non-SCC DFTB (tight binding) run on silica [No. 141] finished: volume = 8.2 Å³ per atom; vs experiment: SiO2 (P3221): volume = 12.56 Å³/atom (298 K, diffraction)